{"compound": "ordered Ge1.5Si1.5N4", "space_group": "C2", "system": "neutral Si vacancy (site 1 of 2), calculated in a cell of 28 atoms", "method": "DFT-PBEsol", "average displacement of first-nearest-neighbor atoms away from the defect site [Å]": 0.138, "maximum host-atom displacement [Å]": 0.214}
{"compound": "ordered AlAs0.5Sb0.5", "space_group": "P-4m2", "method": "DFT-PBE", "atomic volume [Å3/atom]": 26.9}
{"compound": "Cu2AlN2I", "space_group": "I-4m2", "method": "DFT-PBE", "E_f [eV/atom]": 0.06}
{"compound": "LuTaO4", "space_group": "P2/c", "system": "Ir dopant on a Ta site, substitution level 1/4", "method": "DFT-HSE06", "theoretical widest gap in the density of states around E_F [eV]": 2.167, "theoretical HOMO-LUMO gap [eV]": 1.524, "total spin moment per cell [μ_B]": 2, "largest on-site spin moment [μ_B]": 1.175}
{"compound": "HfCoNiSi2", "space_group": "I-4m2", "system": "neutral Ni-on-Co antisite defect, calculated in a cell of 25 atoms", "method": "DFT-r2SCAN", "density of electronic states g(E) within roughly 0.4 eV on either side of the Fermi level [states/eV per atom]": 0.414, "spin polarization P close to the Fermi level [%]": -4.33, "total spin moment per cell [μ_B]": 5.414, "largest on-site spin moment [μ_B]": 0.960}
{"compound": "TiTaAlC", "space_group": "P-3m1", "method": "DFT-PBE", "unit cell dimension a [Å]": 3.082, "c-axis lattice parameter [Å]": 13.86, "theoretical density [g/cm^3]": 7.804, "nearest-neighbor distance averaged over all atoms [Å]": 2.329, "minimum nearest-neighbour distance [Å]": 2.114}
{"compound": "ordered Cd0.5Zn0.5S", "space_group": "P3m1", "system": "(11-20) face, film 5.9 angstroms in thickness", "method": "WC", "surface energy per unit area [J/m2]": 0.48}
{"compound": "CsCl-type SiCo", "space_group": "Pm-3m", "system": "(110) surface, 5.9 Å film", "method": "DFT-PBEsol", "remark": "doubtful: it includes the strain energy of another functional's geometry", "surface energy per unit area [J/m2]": 1.30}
{"compound": "Cd4As2S", "space_group": "P3m1", "system": "(11-20) face, film 8.9 angstroms in thickness", "method": "DFT-PBEsol", "theoretical minimum direct band gap [eV]": 0.890}
{"compound": "CuCrS2", "space_group": "R3m", "method": "DFT-PBE", "largest on-site spin moment [μ_B]": 3.138, "measured": "ordered moment 2.37 μB (for Cr, by neutron diffraction)"}
{"compound": "PbSnTe2", "space_group": "R-3m", "system": "(11-20) face, film 4.5 angstroms in thickness", "method": "SevenNet-0 (machine-learned potential)", "surface energy per unit area [J/m2]": 0.13}
{"compound": "Sb6SeTe8", "space_group": "P1", "system": "neutral Sb vacancy (site 4 of 6), pure-element reservoirs, 30-atom supercell", "method": "PBEsol+D3(BJ)", "remark": "doubtful: it includes the strain energy of another functional's geometry", "E_f [eV]": 1.85}
{"compound": "Al2ZrO5", "space_group": "Cmcm", "method": "SevenNet-0 (machine-learned potential)", "E_f [eV/atom]": -3.09}
{"compound": "In4Ga3P6As", "space_group": "Cm", "system": "C dopant on a P site (site 5 of 6), substitution level 1/12", "method": "DFT-PBEsol", "substitution energy E_sub [eV]": 3.11}
{"compound": "cubic Laves phase MgCu2", "system": "neutral Cu-on-Mg antisite defect, supercell of 24 atoms, under magnesium-rich conditions", "method": "DFT-PBE", "E_f [eV]": 0.98}
{"compound": "InGa2As3", "space_group": "Cmc2_1", "system": "(010) face, film 10.6 angstroms in thickness", "method": "DFT-PBEsol", "VBM depth below vacuum [eV]": 4.89}
{"compound": "SiSn", "space_group": "P63/mmc", "system": "(0001) surface, 20.7 Å film, hydrogen-capped", "method": "TPSS", "VBM depth below vacuum [eV]": 4.56}
{"compound": "Ag3Ge", "space_group": "P-6m2", "system": "(11-20) face, film 5.7 angstroms in thickness", "method": "DFT (LDA)", "WF [eV]": 4.68}
{"compound": "Si3C2Ge", "space_group": "C2", "method": "PET-MAD-S 1.6+D3(BJ) (machine-learned potential)", "E_f [eV/atom]": 0.09}
{"compound": "CsCl-type CsI", "system": "(110) face, film 6.6 angstroms in thickness", "method": "DFT-HSE06", "electron affinity χ [eV]": 1.39, "measured": "CsI (Pm-3m): electron affinity 0.1 eV"}
{"compound": "Fe2TeSO8F2", "space_group": "C2", "system": "Ni substituting for Fe, 1 in 4", "method": "DFT-PBEsol", "total spin moment per cell [μ_B]": 4, "largest on-site spin moment [μ_B]": 3.673}
{"compound": "CaLi2", "space_group": "I4_1/amd", "system": "Na dopant on a Ca site, substitution level 1/8", "method": "DFT-PBEsol", "density of electronic states g(E) within roughly 0.4 eV on either side of the Fermi level [states/eV per atom]": 0.700}
{"compound": "ordered Sc0.75In0.25N", "space_group": "Fmmm", "method": "LAK", "theoretical widest gap in the density of states around E_F [eV]": 1.315, "theoretical HOMO-LUMO gap [eV]": 1.315}
{"compound": "LaYAl2O6", "space_group": "R32", "system": "neutral Al-on-La antisite, 40-atom cell, from the pure elements", "method": "DFT-PBE", "E_f [eV]": 4.48}